Calculated properties

Formula & Symmetry & System & Functional & V/N [Å³ per atom] & measured \\
\hline
MnPS3 (manganese phosphorus trisulfide) & C2/m, No. 12 & - & rev-vdW-DF2 & 19.9 & - \\
TiWSi4 & F222, No. 22 & +1.6% biaxial strain parallel to (001) & RPBE & 14.4 & - \\
GaNbCGe & R3m, No. 160 & - & PBE & 17.4 & - \\
SiWO5 & I4mm & - & LDA+U & 14.5 & - \\
fluorite-type strontium fluoride & - & +2% biaxial strain parallel to (110) & PBEsol & 16.4 & unstrained SrF2 (Fm-3m): volume 15.54 Å³/atom (diffraction) \\
ScAlO3 perovskite & Pnma & -1.5% uniaxial strain along [001] & PBEsol & 9.2 & unstrained ScAlO3 (Pnma): volume 9.30 Å³/atom (283 K, diffraction) \\
anatase TiO2 & I41/amd & +0.75% biaxial strain in the (001) plane & PBEsol & 11.4 & unstrained TiO2 (I41/amd): volume 11.36 Å³/atom (diffraction) \\
Mg3PAs & Cmme & - & PET-OMAD-S+D3(BJ) (machine-learned potential) & 21.5 & - \\